DFT results

## brown-phase BaLa<sub>2</sub>CuO<sub>5</sub>
r2SCAN results
remark: the magnetic order is undecided
maximum atomic magnetic moment μ<sub>max</sub>: 0.61 μB
μ<sub>0M</sub>: 0.08 T
energy of the lowest non-ferromagnetic order relative to the ferromagnetic state: 0.0 meV per magnetic atom
measured: saturation moment per atom = 0.95 μB (La 422-phase, tetragonal P4/mbm, per Cu atom)

## cubic Y<sub>3</sub>Sn in No. 221
r2SCAN results
maximum atomic magnetic moment μ<sub>max</sub>: 0.54 μB
μ<sub>0M</sub>: 0.25 T
absolute spin polarisation at the Fermi level: 40 %
energy of the lowest non-ferromagnetic order relative to the ferromagnetic state: 28.9 meV per magnetic atom

## Ba8Fe3N8 in C2/m
r2SCAN results
maximum atomic magnetic moment μ<sub>max</sub>: 2.59 μB
μ<sub>0M</sub>: 0.00 T
absolute spin polarisation at the Fermi level: 0.0 %
energy of the lowest non-ferromagnetic order relative to the ferromagnetic state: -18 meV per magnetic atom

## triclinic Fe<sub>5</sub>Rh<sub>3</sub>O<sub>12</sub> in No. 1
r2SCAN+U results
maximum atomic magnetic moment μ<sub>max</sub>: 3.91 μB
μ<sub>0M</sub>: 0.84 T
energy of the lowest non-ferromagnetic order relative to the ferromagnetic state: -86 meV per magnetic atom

## Pb2ReTcO6 in Imma
r2SCAN results
maximum atomic magnetic moment μ<sub>max</sub>: 1.53 μB
μ<sub>0M</sub>: 0.00 T
absolute spin polarisation at the Fermi level: 0.0 %

## monoclinic Sr<sub>5</sub>Mn<sub>3</sub>As<sub>2</sub>F<sub>10</sub> in No. 8
r2SCAN+U results
remark: the magnetic order is undecided
maximum atomic magnetic moment μ<sub>max</sub>: 4.22 μB
μ<sub>0M</sub>: 0.17 T
energy of the lowest non-ferromagnetic order relative to the ferromagnetic state: -256.1 meV per magnetic atom

## LiNbO3-type PbNiO<sub>3</sub>
r2SCAN+U results
maximum atomic magnetic moment μ<sub>max</sub>: 1.67 μB
μ<sub>0M</sub>: 0.00 T
energy of the lowest non-ferromagnetic order relative to the ferromagnetic state: -45 meV per magnetic atom

## cubic Rh<sub>2</sub>MnPb in No. 225
PBE results
maximum atomic magnetic moment μ<sub>max</sub>: 3.88 μB
μ<sub>0M</sub>: 0.86 T
absolute spin polarisation at the Fermi level: 29 %
energy of the lowest non-ferromagnetic order relative to the ferromagnetic state: 58 meV per magnetic atom
measured: saturation moment per atom = 1.03 μB (saturation magnetisation)

## trigonal La<sub>2</sub>I<sub>3</sub> in No. 164
r2SCAN+rVV10 results
remark: the magnetic order is undecided
maximum atomic magnetic moment μ<sub>max</sub>: 0.14 μB
μ<sub>0M</sub>: 0.00 T
absolute spin polarisation at the Fermi level: 0.0 %
energy of the lowest non-ferromagnetic order relative to the ferromagnetic state: -1.3 meV per magnetic atom

## hexagonal Eu<sub>3</sub>Ni<sub>13</sub>B<sub>2</sub> in No. 191
r2SCAN results
maximum atomic magnetic moment μ<sub>max</sub>: 6.62 μB
μ<sub>0M</sub>: 0.85 T
absolute spin polarisation at the Fermi level: 74 %
energy of the lowest non-ferromagnetic order relative to the ferromagnetic state: -42 meV per magnetic atom

## Fe2P-type MnFeP
PBE results
maximum atomic magnetic moment μ<sub>max</sub>: 2.76 μB
μ<sub>0M</sub>: 1.40 T
absolute spin polarisation at the Fermi level: 78 %
energy of the lowest non-ferromagnetic order relative to the ferromagnetic state: 10 meV per magnetic atom
measured: MnFeP (Pnma): ordered moment = 2.6 μB (for Mn)

## tetragonal MnCoGa<sub>2</sub> in No. 139
PBE results
maximum atomic magnetic moment μ<sub>max</sub>: 2.77 μB
μ<sub>0M</sub>: 0.00 T
absolute spin polarisation at the Fermi level: 0.0 %
energy of the lowest non-ferromagnetic order relative to the ferromagnetic state: -117 meV per magnetic atom
measured: MnCoGa2 (Fm-3m): saturation moment per atom = 0.335 μB (5 K, magnetometry)

## Tl2FeVF6 in Immm
r2SCAN+U results
maximum atomic magnetic moment μ<sub>max</sub>: 3.50 μB
μ<sub>0M</sub>: 0.00 T
energy of the lowest non-ferromagnetic order relative to the ferromagnetic state: -1 meV per magnetic atom

## monoclinic Fe(SeO<sub>4</sub>)F in No. 15
r2SCAN results
maximum atomic magnetic moment μ<sub>max</sub>: 3.94 μB
μ<sub>0M</sub>: 0.00 T
energy of the lowest non-ferromagnetic order relative to the ferromagnetic state: -82 meV per magnetic atom

## CePd2As2 in I4/mmm
r2SCAN results
maximum atomic magnetic moment μ<sub>max</sub>: 1.02 μB
μ<sub>0M</sub>: 0.00 T
absolute spin polarisation at the Fermi level: 0.0 %
energy of the lowest non-ferromagnetic order relative to the ferromagnetic state: 0.0 meV per magnetic atom
measured: saturation moment per atom = 0.4 μB (tetragonal ThCr2Si2-type, single crystal, in a saturating field, 2 K, isothermal magnetisation)

## rhombohedral FeCrF<sub>6</sub> in No. 148
r2SCAN+rVV10 results
maximum atomic magnetic moment μ<sub>max</sub>: 4.01 μB
μ<sub>0M</sub>: 0.25 T
energy of the lowest non-ferromagnetic order relative to the ferromagnetic state: -68 meV per magnetic atom